Compound, Space group, System, Theory, Remark, Result, measured
MoWCd2O8, P2, -, GGA-PBEsol, "doubtful: the k-points may have missed a band edge, or a crossing of bands", electron effective mass 1.72 electron masses, -
Pb2Ni3S2, R-3m, -2% (0001) biaxial strain, r²SCAN, -, volume 17 Å³ per atom, unstrained Pb2Ni3S2 (R-3m): volume = 17.51 Å³/atom (diffraction)
ordered InSe0.5S0.5, P-1, -, PBE+D3(BJ), -, electron effective mass 0.25 electron masses, -
rhombohedral barium titanium oxide, -, "+1.6% (10-10) biaxial strain, out-of-plane dimension fixed", CHGNet 0.3.0+D3(BJ) (machine-learned potential), without LO-TO splitting, highest zone-center phonon 517 cm⁻¹, "unstrained BaTiO3 (R3m): highest zone-centre phonon = 522 cm⁻¹ (single crystal, Raman scattering)"
NbP (niobium monophosphide), P-6m2, -, LDA, -, density of states within about 0.2 eV of the Fermi level 0.272 states/eV per atom; mean Fermi velocity 3.075 10⁵ m/s, -
In3PAs2, I-4m2, -, PBE0, -, calculated smallest direct gap 0.941 eV, "In3PAs2 (alloy, F-43m): band gap = 0.7 eV (0 K, transmission edge and photoluminescence)"
2H-tungsten(IV) selenide, P63/mmc, "ε_[0001] = -4.5%, uniaxial", PBE+D3(BJ), -, "energy relative to the unstrained cell 11.19 meV/atom; uniaxial stress, positive in tension -4.413 GPa", -
NbLi7O6, R3, -2% (0001) biaxial strain, HSE06@PBE, -, calculated band gap 5.9 eV, -
SnPbGe2, R3m, -, PET-OMat-S (machine-learned potential), -, bulk modulus 40 GPa, -
Mo4SSeTe6, Pm, -, PBE+D3(BJ), doubtful, electron effective mass 0.53 electron masses, -
In (indium metal), R-3m, -, r²SCAN, -, density of states within about 0.4 eV of the Fermi level 0.404 states/eV per atom, -
NiLiOS, R3m, -, GGA-PBEsol, -, lattice constant a 3.041 Å; lattice constant c 16.48 Å; density 4.291 g/cm³; mean distance to the nearest neighbour 2.054 Å; shortest distance from Ni to its first shell of neighbours 2.075 Å; longest distance from Ni to its first shell of neighbours 2.183 Å, -